DFT results

| Compound | Space group | Case | Theory | Result | observed |
|---|---|---|---|---|---|
| Th$_2$Sn$_3$Bi$_3$ | R$\bar{3}$m | - | r2SCAN meta-GGA | near-Fermi-level density of states (DOS, window half-width ≈ 0.4 eV) 0.557 states/eV per atom | - |
| inverse perovskite Sc$_3$AlC | - | Ga incorporated on the Al sublattice, 25% Ga substitution | GGA-PBEsol | near-Fermi-level density of states (DOS, window half-width ≈ 0.4 eV) 0.356 states/eV per atom | - |
| Fe$_2$B | I4/mcm | - | GGA-PBE | near-Fermi-level density of states (DOS, window half-width ≈ 0.4 eV) 0.861 states/eV per atom; spin polarization near the Fermi level -7.44 %; maximum spin magnetic moment on a single atom 1.670 μ_B | ordered moment = 1.9 μB (tetragonal CuAl2-type, for Fe) |
| TaMoS4 | P-6m2 | As substituting for S (next to 3 Ta), 6.25% As | PBE+D3(BJ) | near-Fermi-level density of states (DOS, window half-width ≈ 0.4 eV) 0.369 states/eV per atom | - |